DFT (PBE) predicts that CrO6Pb2Tl2 (I4/mmm) (remark: doubtful) has a largest on-site spin moment of 1.190 Bohr magnetons.

PBE+D3(BJ) predicts that ordered MoSe1.5Te0.5 (P-3m1) has an E_f of -0.57 eV per atom.

DFT (PBE) predicts that a 2D form of MoO3 (+2% biaxial strain in its plane) has a strain-induced change in total energy of 4.625 meV/atom and a mean normal membrane stress (tension positive) of 2.264 N/m.

DFT (PBEsol) predicts that alpha-BLiO2 (at 2 GPa) (remark: doubtful) has a harmonic average of the effective mass of holes over crystal directions of 2.065 m_0.

AM05 predicts that CsI3Sr (Pm-3m) has an isotropic Poisson ratio (VRH) of 0.318, a longitudinal sound speed in the polycrystalline material of 2.562 km/s, a transverse acoustic velocity vT in polycrystalline form of 1.323 km/s and a Debye temperature from elastic constants of 119.2 K.

DFT (PBE) gives cubic CTi a D(E) averaged from about 0.2 eV below to about 0.2 eV above EF of 0.150 states/eV per atom and an avg. Fermi velocity vF of 5.655 10⁵ m/s.

DFT (PBEsol) predicts that Ca2HfRuO6 (C2/m) has a ρ of 6.320 g/cc, an average nearest-neighbor distance ⟨dNN⟩ of 2.055 Å, a unit cell dimension a of 9.483 Å, a b of 5.555 Å, a c of 5.552 Å and an interaxial angle β in the conventional cell of 125.0 degrees.

PBE+D3(BJ) gives AgGaSn (I4mm) (+2% biaxial strain in the (001) plane) a computed E_gap of 0.00 eV.

PBE+U predicts that Al2CoNa4O6 (Pnnm) has a largest on-site spin moment of 2.730 Bohr magnetons.

As measured, unstrained N4Si3 (P31c) has a volume of 10.49 Å³/atom (diffraction). DFT (PBE) predicts that α-N4Si3 (-3% biaxial strain in the (0001) plane) has a V/N of 10.2 A^3/atom.

PET-OMat-S (machine-learned potential) predicts that Al4Sn (R-3m) has a compression modulus of 58 GPa.

DFT (PBE) gives Bi2O2Se (I4/mmm) a lowest zone-center optical phonon frequency (negative if imaginary) of 22.85 cm⁻¹.

In experiments on MgF2 (P42/mnm), the shear modulus is 53.9 GPa, the Young's modulus is 114 GPa (298 K, Irtran 1) and the Poisson's ratio is 0.269. In experiments on MgF2 (rutile, P42/mnm), the longitudinal speed of sound is 7.41 km/s (polycrystal, 298 K, ultrasonic pulse) and the transverse speed of sound is 4.164 km/s (polycrystal, 298 K, ultrasonic pulse). CHGNet 0.3.0 (machine-learned potential) gives MgF2 (Pbcn) a GH of 39.38 GPa, a Hill-averaged Young's modulus of 102.2 GPa, a highest Gamma-point phonon wavenumber of the calculated cell of 468.8 cm⁻¹, an isotropic Poisson ratio (VRH) of 0.297, a longitudinal sound speed in the polycrystalline material of 6.652 km/s and a transverse acoustic velocity vT in polycrystalline form of 3.572 km/s.

DFT (PBE) gives Cr6LaSn5 (R-3m) a largest on-site spin moment of 0.440 Bohr magnetons.

SCAN gives SiSn (R3m) a computed E_gap of 0.64 eV.

SevenNet-l3i5 (machine-learned potential) gives C3Pb3Sn2Ti2 (R3m) a V/N of 21.3 A^3/atom.

DFT-LDA predicts that AlCuTl (Fmmm) has a D(E) averaged from about 0.2 eV below to about 0.2 eV above EF of 0.344 states/eV per atom.

DFT (PBEsol) predicts that CuIrW2 (Pmm2) (remark: doubtful: it includes the strain energy of another functional's geometry) has an E_f of 0.02 eV per atom.

DFT (PBEsol) gives AuCuSn2 (P-3m1) (+3% uniaxial strain along [1-100]) a computed E_gap of 0.00 eV.

CHGNet 0.3.0 (machine-learned potential) predicts that Al2GaInO6 (P-3m1) (+0.75% uniaxial strain along [0001]) has a strain-induced change in total energy of 0.526 meV/atom and a uniaxial stress σ (positive in tension) of 1.949 GPa.

DFT-LDA gives Ir2Pd (I4/mmm) a V/N of 13.9 A^3/atom.

rigid-ion Morse (force field) predicts that Zn4GeSiO8 (P3m1) has a V/N of 10.7 A^3/atom.

Experimentally, unstrained InGaO3 (β-Ga2O3 type, C2/m) has a band gap of 3.3 eV (approximate). DFT (PBEsol) gives monoclinic InGaO3 (C2/m) (-3% biaxial strain in the (001) plane) a computed E_gap of 1.77 eV.

DFT-LDA gives Al2C2Cr3Ti (P3m1) (-2.4% uniaxial strain along [11-20]) a D(E) averaged from about 0.2 eV below to about 0.2 eV above EF of 0.601 states/eV per atom.